DFT results

Calculations on C4N5S3 in P21/c with r²SCAN+rVV10 yield a bulk modulus K of 20 GPa.

Calculations on monoclinic Sr(C3HO4N4)2·4H2O in No. 15 with r²SCAN+rVV10 yield a bulk modulus K of 30 GPa.

Calculations on Ni7VS16 in R-3 with r2SCAN yield a bulk modulus K of 93 GPa.

Calculations on rhombohedral Ra4CoO6 in No. 167 with r2SCAN yield a bulk modulus K of 74 GPa.

Calculations on La3Zn3Al2 in Cmcm with r2SCAN yield a bulk modulus K of 51 GPa.

With r2SCAN, we obtain for MoCr2 in Fd-3m a bulk modulus K of 273 GPa.

Calculations on monoclinic CoSn2 in No. 12 with r2SCAN yield a bulk modulus K of 88 GPa.

Calculations on rhombohedral CuSiSbTe in No. 160 with r²SCAN+rVV10 yield a bulk modulus K of 64 GPa.

With r2SCAN, we obtain for tetragonal LiCu5B12O24 in No. 82 a bulk modulus K of 177 GPa.

With r2SCAN, we obtain for orthorhombic Dy2InTe in No. 63 a bulk modulus K of 66 GPa.

Calculations on NiGeO3 in R-3 with r²SCAN+U yield a bulk modulus K of 216 GPa.

Calculations on MnAl2O4 spinel in Fd-3m with r²SCAN+U+rVV10 yield a bulk modulus K of 202 GPa. Measurements on it find a bulk modulus of 200 GPa (single crystal, Brillouin scattering).

Calculations on trigonal Li5Ga4 in No. 164 with r2SCAN yield a bulk modulus K of 46 GPa.

Calculations on monoclinic Cu2GeO3 in No. 9 with r2SCAN yield a bulk modulus K of 81 GPa.

Calculations on tetragonal MgHf4N5 in No. 87 with r²SCAN+rVV10 yield a bulk modulus K of 263 GPa.

Calculations on Sn8(SCN)7(SeCN)F8 in Cm with r²SCAN+rVV10 yield a bulk modulus K of 18 GPa.